| crystal | symmetry | case | observed | method | remark | result |
|---|---|---|---|---|---|---|
| AgPb3 | Pm-3m | - | - | MACE-MPA-0 (machine-learned potential) | - | mean atomic volume 28.3 Å^3/atom |
| Zr2NbO6 | Immm | - | - | PBE | - | mean atomic volume 11.0 Å^3/atom |
| monoclinic HfO2 | - | - | formation enthalpy = -1113 kJ/mol (monoclinic, 298 K) | MACE-MPA-0+D3(BJ) (machine-learned potential) | - | formation enthalpy -3.80 eV/atom |
| SrCu2B2O6 | I4/mcm | +2% (100) biaxial strain | unstrained SrCu2B2O6 (I4/mcm): volume = 12.25 Å³/atom (diffraction) | PET-OMat-S+D3(BJ) (machine-learned potential) | not the ground state | mean atomic volume 12.7 Å^3/atom |
| Pb6SSe2Te3 | C2 | - | - | HSE06 | - | computed Eg^dir 1.038 eV |
| Ga3As2Sb | P3m1 | at the lattice parameters of In3As2Sb | - | PBEsol | - | average nearest-neighbor distance 2.647 angstrom; ⟨d⟩ from the Ga site to its 4 NNs 2.702 angstrom |
| anti-Ruddlesden-Popper Ca4P2O | - | - | - | PBEsol | without LO-TO splitting | highest phonon wavenumber at q = 0 (without LO–TO splitting) 459 1/cm |
| NiAs-type MoN | P63/mmc | +2.25% biaxial strain in the (0001) plane, other dimensions held | - | r2SCAN | - | density of electronic states g(E) within roughly 0.2 eV on either side of the Fermi level 0.482 states/eV per atom; average Fermi velocity 6.836 10⁵ m/s; elastic strain energy 24.14 meV/atom; mean in-plane stress (negative in compression) 16.31 GPa |
| YGe2TaO6 | Fm-3m | - | - | mBJ | doubtful | hole eff. mass (directional harmonic avg.) 1.855 m₀ |
| CsCl-type RbCl | - | +3% (111) biaxial strain | unstrained RbCl (phase not stated): electronic permittivity = 2.19 (4 K); unstrained RbCl (β, Fm-3m): refractive index = 1.493 (at 589 nm) | PBEsol | - | lowest zone-center optical phonon frequency (negative if imaginary) 75.97 1/cm; average ε∞ 2.696; polarization-averaged long-wavelength refractive index 1.642; refractive index difference ne − no 0.006 |
| MgZnSiO4 | Imma | (001) plane strained biaxially by +1.6%, remaining dimensions unchanged | - | MACE-MPA-0 (machine-learned potential) | - | elastic strain energy 5.242 meV/atom; mean in-plane stress (negative in compression) 4.973 GPa |
| NaH4N3C3O4 | P-1 | +1% [001] uniaxial strain | unstrained NaH4N3C3O4 (P-1): volume = 9.97 Å³/atom (296 K, diffraction) | PET-MAD-S 1.6+D3(BJ) (machine-learned potential) | - | mean atomic volume 9.6 Å^3/atom |
| NaNbN2 | R-3m | +1% (0001) biaxial strain | - | SCAN | - | electron band mass 0.62 m₀ |
| Ba2N | R-3m | - | volume = 35.03 Å³/atom (293 K, diffraction) | rSCAN | - | mean atomic volume 35.5 Å^3/atom |
| MgGd2Ge2 | P4/mbm | (100) plane strained biaxially by +1%, remaining dimensions unchanged | - | SevenNet-0 (machine-learned potential) | - | elastic strain energy 2.053 meV/atom; mean in-plane stress (negative in compression) 1.388 GPa |
| Cu2Al2SSe3 | C2 | at the lattice parameters of Cu2Ga2SSe3 | - | HSE06 | - | computed Eg^dir 2.192 eV |
| CdHgZnSe3 | P3m1 | - | - | PET-MAD-S 1.6 (machine-learned potential) | - | formation enthalpy -0.61 eV/atom |
| CSi2O6 | C2 | - | - | r2SCAN | - | incompressibility 90 GPa |
| Y2TaNbO8 | C2 | +1.5% uniaxial strain along [001], other dimensions held | - | MACE-MPA-0 (machine-learned potential) | without LO-TO splitting | highest phonon wavenumber at q = 0 (without LO–TO splitting) 768 1/cm |
| InSb | Pmmn | (100) plane strained biaxially by +1%, remaining dimensions unchanged | - | PBE | - | average nearest-neighbor distance 3.074 angstrom; minimum first-shell coordination distance d_min of Sb 3.074 angstrom; distance from antimony to the furthest atom in its first coordination sphere 3.122 angstrom |
| In4AlAs5 | R3m | - | - | r2SCAN+D3(BJ) | - | electron band mass 0.03 m₀ |
| 2H-WSe2 | - | -0.8% [1-100] uniaxial strain | unstrained WSe2 (P63/mmc): band gap = 1.2 eV (indirect) | GW (G₀W₀@PBE) | - | computed band-gap energy 1.22 eV |
| Li2Fe3TaO8 | C2/m | - | - | PBE+U | - | maximum spin magnetic moment on a single atom 4.280 μB |
| Li2SnMoO6 | R3 | - | - | PBEsol | - | mean atomic volume 10.5 Å^3/atom |
| Ca2SO | P4/mmm | - | - | vdW-DF-C09 | - | incompressibility 74 GPa |
| ordered HgS0.5Te0.5 | P3m1 | +1% [0001] uniaxial strain | - | PET-OMat-S (machine-learned potential) | - | lowest zone-center optical phonon frequency (negative if imaginary) 27.80 1/cm |
| PbV2O6 | Pnma | [001], [010] shear strain component = +1.2% | unstrained PbV2O6 (Pnma): band gap = 2.6 eV | HSE06 | - | computed band-gap energy 3.17 eV |
| Sn2PbSi | Pmm2 | - | - | PBEsol | - | mean atomic volume 32.2 Å^3/atom |
| Al4PAs3 | Fmm2 | - | - | GFN1-xTB (tight binding) | - | mean atomic volume 21.5 Å^3/atom |
| rock-salt TiN | Fm-3m | +1% biaxial strain in the (110) plane | unstrained TiN (Fm-3m): volume = 9.49 Å³/atom (diffraction) | r2SCAN | - | mean atomic volume 9.7 Å^3/atom |
| WSSe | P-6m2 | at 1 GPa | WSSe (P3m1): optical gap = 1.84 eV (film, 1 layer, photoluminescence band centre) | PBE+D3(BJ) | - | computed band-gap energy 0.80 eV |
| ordered Ga0.5Al0.5N | Pmc2_1 | - | - | PBEsol | - | static dielectric constant 9.4 |